| Compound | Space group | Case | Theory | Result | measured |
|---|---|---|---|---|---|
| hexagonal GaPtY | P6̄2m, hexagonal | - | DFT (r2SCAN) | lattice parameter a 7.344 Å; lattice constant c 3.765 Å; density ρ 10.02 g/cm3; mean nearest-neighbour distance 2.771 Å; shortest interatomic contact 2.659 Å | - |
| CaPd5 | P6/mmm | under +1.6% of biaxial strain in the (0001) plane | DFT (PBEsol) | lattice parameter a 5.341 Å; lattice constant c 4.338 Å | unstrained CaPd5 (P6/mmm): a = 5.147, c = 4.224 Å (diffraction) |
| MgZnCl4 | P-4m2 | - | r2SCAN+D3(BJ) | lattice parameter a 3.758 Å; lattice constant c 10.42 Å | - |
| cubic cesium aluminate | Fd3̄m, cubic | - | DFT (PBE) | lattice parameter a 8.207 Å | a = 8.098 Å (diffraction) |
| tetragonal VLiO₂ | P4/mmm, tetragonal | - | DFT (PBEsol) | lattice parameter a 2.882 Å; lattice constant c 3.876 Å | - |
| Si5C | I-4m2 | - | DFT (PBEsol) | lattice parameter a 3.569 Å; lattice constant c 15.41 Å; density ρ 2.579 g/cm3; mean nearest-neighbour distance 2.160 Å; smallest separation between two non-hydrogen atoms 2.035 Å | - |
| α-tin monosulfide | Pnma, orthorhombic | P_S, (100)-oriented, in-plane biaxial strain of +2.4%, 1 of 16 sites doped | rVV10 | lattice parameter a 11.23 Å; b 4.162 Å; lattice constant c 4.541 Å; ⟨dNN⟩ (dopant site, 3-fold coordination) 2.718 Å; relative variation of the volume per atom -0.895 % | - |
| ZrTiInN | P-6m2 | - | DFT (PBE) | lattice parameter a 3.193 Å; lattice constant c 14.59 Å; density ρ 6.907 g/cm3; mean nearest-neighbour distance 2.396 Å; shortest interatomic contact 2.117 Å | - |
| rhombohedral bismuth ferrite | R3c, rhombohedral | - | DFT (PBE) | lattice parameter a 5.620 Å; lattice constant c 14.03 Å | a = 5.572, c = 13.835 Å (10 K, diffraction) |
| 21R-SiC | R3m | - | DFT (PBEsol) | lattice parameter a 3.081 Å; lattice constant c 52.89 Å | a = 3.073, c = 52.78 Å (21R) |
| hexagonal lithium bromide | P6₃/mmc, hexagonal | - | DFT (PBE) | lattice parameter a 3.864 Å; lattice constant c 6.462 Å | - |
| orthorhombic NbTiSi₄ | Pmma, orthorhombic | Ga_Si (site 1 of 4), 6.25% Ga-doped | DFT (PBEsol) | lattice parameter a 3.585 Å; b 3.530 Å; lattice constant c 13.62 Å; ⟨dNN⟩ (dopant site, 12-fold coordination) 2.744 Å; relative variation of the volume per atom 0.515 % | - |